DFT results

zincblende GaAs [#216], biaxially strained by +3% in the (001) plane; r2SCAN; density: 5.110 g/cm³; mean distance to the nearest neighbour: 2.482 Å; shortest distance from Ga to its first shell of neighbours: 2.482 Å; longest distance from Ga to its first shell of neighbours: 2.482 Å; strain normal to the (001) plane: -2.606 % [experimental value: unstrained GaAs (cubic, F-43m): density 5.32 g/cm³ (298 K)]
NaLuS2 [#166], uniaxial strain ε = +3% along [1-100]; PET-MAD-S 1.6+D3(BJ) (machine-learned potential); volume: 21.4 Å³ per atom [experimental value: unstrained NaLuS2 (R-3m): volume 21.69 Å³/atom (300 K, diffraction)]
GeSb2Te4, sheet, +1.5% biaxial strain in its plane; PBE (remark: doubtful); electron affinity: 5.06 eV
FeCo3 [#123]; PW91; calculated band gap: 0.00 eV
Sb2O5 [#139]; PBE; volume: 18.8 Å³ per atom [experimental value: Sb2O5 (C2/c): volume 11.37 Å³/atom (diffraction)]
KLaTi2O6 [#123]; B3LYP; calculated band gap: 3.47 eV
FeCo2NiB4 [#6]; PBE (remark: doubtful); density of states within about 0.2 eV of the Fermi level: 0.238 states/eV per atom
CuGaW2O8 [#3], biaxially strained by +0.75% in the (100) plane; PBEsol; calculated smallest direct gap: 0.569 eV
IrAgCuIn [#47]; PBEsol; density: 12.93 g/cm³; mean distance to the nearest neighbour: 2.733 Å; lattice constant a: 3.821 Å; lattice constant b: 3.908 Å; lattice constant c: 4.115 Å; mean distance from the Ir site to its 12 nearest neighbours: 2.792 Å
TiO2 [#14], fixed HfO2 cell; r2SCAN+rVV10; calculated band gap: 2.86 eV [experimental value: unstrained TiO2 (anatase, I41/amd): band gap 3.2 eV]
ScCu2InO4 [#164], uniaxial strain ε = -2% along [1-100]; PBE; lattice constant a: 3.257 Å; lattice constant c: 11.63 Å; density: 5.383 g/cm³; mean distance to the nearest neighbour: 1.923 Å; shortest distance from Sc to its first shell of neighbours: 2.129 Å; longest distance from Sc to its first shell of neighbours: 2.153 Å
MnRu2Al [#139], -3% (001) biaxial strain, out-of-plane dimension fixed; LDA; net moment: 0.00 μB per atom
WMoSe2Te2 [P-6m2], -0.5% biaxial strain in the (0001) plane; HSE06@PBE; calculated smallest direct gap: 1.041 eV
PdCuSn8 [#21]; r2SCAN; volume: 24.0 Å³ per atom
Cd2STe [P3m1]; PBE+D4; lowest optical phonon at the zone centre (negative if imaginary): 27.31 cm⁻¹
Bi2Sb2Se3Te3 [#160]; PBE+D3(BJ) (remark: doubtful: the gap is so narrow that the bands may be inverted); hole mass (harmonic mean over directions): 0.113 m_e
InBN2 [#156]; r2SCANh; calculated band gap: 1.86 eV
In2Ga2N3As [#6]; PET-OMAD-S (machine-learned potential); bulk modulus: 113 GPa
Hf4NbN5 [#139]; LDA; volume: 11.0 Å³ per atom
HfNb3WC5 [#160], biaxially strained by +1% in the (0001) plane; PBEsol; volume: 11.2 Å³ per atom
Nb4AsP3 [#5]; SevenNet-0 (machine-learned potential); shear modulus (Hill average): 62.17 GPa; Young's modulus (Hill average): 165.8 GPa
Ga3P2As [#44], +2.4% uniaxial deformation along [001], cell otherwise fixed; PET-OMAD-S+D3(BJ) (machine-learned potential); energy relative to the unstrained cell: 4.187 meV/atom; uniaxial stress, positive in tension: 2.737 GPa
Li4H4SeSO10 [#1]; PET-MAD-S 1.6 (machine-learned potential); volume: 10.7 Å³ per atom
CdZn2S3 [#44], biaxially strained by +0.5% in the (100) plane; PBE; energy relative to the unstrained cell: 0.302 meV/atom; mean in-plane stress, positive in tension: 0.588 GPa